DFT results

DFT-PBE run on RbP2BiSe6 in P21, cell parameters taken from KP2BiSe6 finished: theoretical direct gap Eg,dir = 1.910 eV
HSE06@PBE run on GaAlO3 in R32 finished: theoretical band gap = 5.47 eV; vs expt.: GaAlO3 (alloy, R-3c): band gap = 6.45 eV (film, XPS energy-loss onset)
RPBE+U run on SrCaTi2O6 in Cmmm finished: theoretical direct gap Eg,dir = 2.544 eV
DFT-PBEsol run on NbRh6Ge6 in P6/mmm finished: a-axis lattice constant = 5.351 Å, lattice parameter c = 7.850 Å, calculated density = 9.778 g/cm³, average nearest-neighbor distance = 2.520 Å
DFT-PBE run on C54 TiGe2 in Fddd, +5.4% shear strain between [010] and [001] finished: mean density of states in a window of roughly ±0.2 eV centred on EF = 0.359 states/eV per atom
PET-OMat-S (machine-learned potential) run on PtHg2 in Fm-3m finished: frequency of the lowest Γ-point optical mode (negative values denote imaginary frequencies) = 79.93 cm⁻¹
DFT-PBEsol run on LiAlTaP3 in Ama2 finished: volume per atom = 19.3 A^3/atom
CHGNet 0.3.0+D3(BJ) (machine-learned potential) run on Ag3Cu5O4 in Cm, (001) biaxial strain, ε = +1.5% finished: strain energy = 0.664 meV per atom, average in-plane stress (tensile positive) = 0.438 GPa
PBE+D3(BJ) run on zinc metatitanate in C2/m, cell parameters taken from ZnSnO3 (remark: doubtful) finished: hole eff. mass (directional harmonic avg.) = 1.593 m_0
DFT-PBEsol run on PbSi2Ge3 in Cm, under biaxial strain of +2.25% in the (100) plane, other dimensions fixed finished: average nearest-neighbor distance = 2.478 Å, min. Pb–1NN distance = 2.667 Å, distance from Pb to its farthest first-shell neighbor = 2.743 Å
PET-OMAD-S (machine-learned potential) run on TiNbAl4 in Amm2 finished: frequency of the lowest Γ-point optical mode (negative values denote imaginary frequencies) = 166.8 cm⁻¹
PBE+D3(BJ) run on PbSnAs2 in R3m, (0001) biaxial strain, ε = +0.8% finished: strain energy = 0.822 meV per atom, average in-plane stress (tensile positive) = 0.555 GPa
WC run on cubic barium zirconium oxide, cell parameters taken from SrZrO3 finished: theoretical band gap = 3.14 eV; vs expt.: unstrained BaZrO3 (cubic perovskite, Pm-3m): band gap = 5.3 eV
DFT-PBEsol run on LiCd2Al2 in P4/nmm, cell parameters taken from LiAg2Al2 finished: average nearest-neighbor distance = 2.647 Å, d_avg (Cd site to first-shell neighbours) = 2.748 Å
MACE-MPA-0 (machine-learned potential) run on NbMoCN in P3m1 finished: compression modulus = 330 GPa
LDA+U run on Y-211 in Immm finished: theoretical band gap = 0.00 eV
AM05 run on hafnium disilicide in Fm-3m finished: mean density of states in a window of roughly ±0.2 eV centred on EF = 0.739 states/eV per atom, average electron speed at the Fermi level = 5.278 10⁵ m/s, relative energy E_rel (reference: Fddd structure) = 861.2 meV per atom
DFT-PBEsol run on TeSnO4 in Cmmm finished: hole eff. mass (directional harmonic avg.) = 0.604 m_0, Voigt–Reuss–Hill shear modulus = 65.94 GPa, E_Hill = 175.3 GPa
WC run on Nb2NAsO in P2/m, external pressure of 6 GPa finished: mean density of states in a window of roughly ±0.2 eV centred on EF = 0.497 states/eV per atom
DFT-PBE run on Pt3NiGe2Si2 in Pm finished: volume per atom = 15.4 A^3/atom
DFT-PBE run on Na3Co4Ge4 in I-43m finished: E_form = -0.15 eV/atom
GFN1-xTB (tight binding) run on NbMoS2Se2 in P3m1 finished: volume per atom = 17.9 A^3/atom
DFT-PBEsol run on ScYGaN3 in Cm finished: calculated density = 4.906 g/cm³, average nearest-neighbor distance = 2.046 Å, a-axis lattice constant = 11.81 Å, cell length b = 3.531 Å, lattice parameter c = 7.990 Å, β (conventional cell) = 93.40 °
GFN1-xTB (tight binding) run on Pb6SeTe5 in P2/m, +3% shear strain between [100] and [001] finished: strain energy = 9.694 meV per atom, shear stress σs = 3.556 GPa
MACE-MPA-0 (machine-learned potential) run on CdTi4P4S in I4/mmm finished: volume per atom = 19.3 A^3/atom
rVV10 run on HfSi3C2Ge2 in P3m1 finished: mean density of states in a window of roughly ±0.2 eV centred on EF = 0.321 states/eV per atom
RPBE run on CuCdS2 in P-4m2 finished: mean density of states in a window of roughly ±0.2 eV centred on EF = 0.866 states/eV per atom, average electron speed at the Fermi level = 2.674 10⁵ m/s
DFT-PBE run on Mg2CdZnSe4 in P4mm finished: calculated density = 5.272 g/cm³, average nearest-neighbor distance = 2.721 Å, a-axis lattice constant = 3.921 Å, lattice parameter c = 11.11 Å, d_avg (Se site to first-shell neighbours) = 2.771 Å
GW (G0W0@PBE) run on Cu2GaAlO4 in P-3m1, -1.2% biaxial strain in the (0001) plane finished: theoretical direct gap Eg,dir = 2.933 eV
PET-OMat-S (machine-learned potential) run on Ga3PNSb in Imm2 finished: E_form = -0.05 eV/atom
DFT-PBEsol run on Sn2Ge3SSe4 in Cm, (001) biaxial strain, ε = -0.5% finished: strain energy = 0.510 meV per atom, average in-plane stress (tensile positive) = -0.625 GPa
DFT-PBEsol run on WMo2 in Fmmm finished: volume per atom = 15.5 A^3/atom